Computed values

cubic perovskite strontium tin oxide / PET-OMAD-S (machine-learned potential) / average volume per atom 13.4 A^3/atom; vs experiment: SrSnO3 (Pnma): volume 13.07 Å³/atom (diffraction)
Ni-Cu-Al compound NiCu₂Al (space group Cmmm, no. 65) / RPBE (remark: doubtful: it includes the strain energy of another functional's geometry) / formation enthalpy -0.16 eV per atom
WMo3S3Se5 (space group P3m1) / PBE+D3(BJ) (remark: doubtful: the gap is so narrow that the bands may be inverted) / directional harmonic mean hole mass ⟨1/mh*⟩⁻¹ 0.939 m_e
Sr₂SeSO₂ (space group Cc, no. 9), (001) in-plane biaxial strain of +3% / GGA-PBEsol / average volume per atom 21.6 A^3/atom